First-principles data

1. W3Mo (P4/nmm), (100) surface, 9.4 Å film: r2SCAN+SOC theoretical band gap 0.0 eV
2. triclinic AlAgClBr₃ (P1, No. 1): HSEsol theoretical band gap 4.6 eV
3. 4H-lead iodide, 2D sheet, 1-layer slab: HSE06@PBE theoretical band gap 3.2 eV [measured: PbI2 (P63mc): optical gap = 2.58 eV (nanostructure, 3 layers, 3 nm, 4 K, exciton photoluminescence peak wavelength)]
4. orthorhombic Ga₄PtY (Cmcm, No. 63): DFT (PBEsol) theoretical band gap 0.0 eV